Simulation summary

* V4SiS8 [#216]: r²SCAN volume 18 Å³/atom
* Rh5AuC4 [#11]: r²SCAN volume 13 Å³/atom
* La7Mo7O30 [#148]: r2SCAN+U volume 13 Å³/atom
* SiO2 [#217]: r2SCAN+rVV10 volume 18 Å³/atom; vs expt.: SiO2 (P3221): volume 12.57 Å³/atom (diffraction)
* Nb5Rh4B6 [#9]: r²SCAN volume 12 Å³/atom
* YBi2SbTe6 [#11]: r2SCAN+rVV10 volume 33 Å³/atom
* Ba2AuAs [#225]: r²SCAN volume 32 Å³/atom
* LaAl4Si3 [#2]: r²SCAN volume 21 Å³/atom